{"compound": "SrIr2In9", "space_group": "P6/mmm", "method": "MACE-MPA-0 (machine-learned potential)", "frequency of the lowest Γ-point optical mode (negative values denote imaginary frequencies) [1/cm]": 22.86}
{"compound": "MgMn3SeTe3", "space_group": "Amm2", "method": "DFT (r2SCAN)", "remark": "not the ground state", "largest single-site spin moment (m_max) [Bohr magnetons]": 4.497}
{"compound": "LaMgGa4", "space_group": "P6/mmm", "method": "DFT (r2SCAN)", "remark": "doubtful", "near-Fermi-level density of states (DOS, window half-width ≈ 0.2 eV) [states/eV per atom]": 0.369}
{"compound": "CsCl-type iron monoaluminide", "method": "DFT (PBEsol)", "near-Fermi-level density of states (DOS, window half-width ≈ 0.2 eV) [states/eV per atom]": 1.097, "average Fermi velocity [10⁵ m/s]": 3.176, "spin polarisation in the vicinity of the Fermi level [%]": -72.65, "largest single-site spin moment (m_max) [Bohr magnetons]": 0.719, "expt.": "ordered moment = 0 μB (for Fe)"}
{"compound": "NbZrAl4", "space_group": "F-43m", "method": "hybrid DFT (HSE06)", "near-Fermi-level density of states (DOS, window half-width ≈ 0.2 eV) [states/eV per atom]": 0.281}
{"compound": "BaBiCuS2Se", "space_group": "Cmcm", "method": "DFT (PBEsol)", "ΔHf [eV per atom]": -0.94}
{"compound": "Mg2CoSn", "space_group": "P63/mmc", "system": "-0.5% biaxial strain in the (0001) plane", "method": "DFT (PBEsol)", "volume per atom [A^3/atom]": 17.7}
{"compound": "TiSn2S3Se3", "space_group": "R3", "method": "r2SCAN+rVV10", "volume per atom [A^3/atom]": 23.9}
{"compound": "MgZnGeSiAs4", "space_group": "I-4", "method": "hybrid DFT (HSE06)", "cell parameter a [Å]": 5.771, "lattice constant c [Å]": 11.09, "ρ [g/cc]": 4.408, "mean nearest-neighbor separation [Å]": 2.418, "smallest first-neighbour distance of silicon [Å]": 2.366, "longest Si bond length in the first coordination shell [Å]": 2.366}
{"compound": "CrB2", "space_group": "R-3m", "method": "SCAN", "near-Fermi-level density of states (DOS, window half-width ≈ 0.2 eV) [states/eV per atom]": 0.357}
{"compound": "vacancy-ordered double perovskite cesium hexachloroplatinate", "space_group": "Fm-3m", "system": "+0.8% [110] uniaxial strain", "method": "DFT (PBEsol)", "remark": "doubtful", "effective mass of electrons [m_e]": 0.83}
{"compound": "La2NiZnO6", "space_group": "R-3", "method": "DFT (PBEsol)", "ΔHf [eV per atom]": -2.38}
{"compound": "RuNiPd4", "space_group": "Amm2", "method": "PET-OMat-S (machine-learned potential)", "modulus of rigidity (Hill average) [GPa]": 55.14, "Young's modulus E in the Hill approximation [GPa]": 149.9, "νH": 0.359, "isotropic aggregate VP [km/s]": 4.720, "aggregate shear-wave velocity VS [km/s]": 2.212, "elastic Debye temperature θD [K]": 304.9}
{"compound": "Zn3Hg2S4Te", "space_group": "Imm2", "system": "-1.6% biaxial strain in the (001) plane", "method": "DFT (r2SCAN)", "strain energy [meV atom⁻¹]": 2.629, "half-trace of the in-plane stress tensor (compression negative) [GPa]": -1.087}
{"compound": "Ba2TiSTe2Se", "space_group": "Immm", "method": "DFT (PBEsol)", "near-Fermi-level density of states (DOS, window half-width ≈ 0.2 eV) [states/eV per atom]": 0.174}
{"compound": "BaSrSn2Br12", "space_group": "R-3m", "method": "DFT (PBEsol)", "effective mass of electrons [m_e]": 0.31}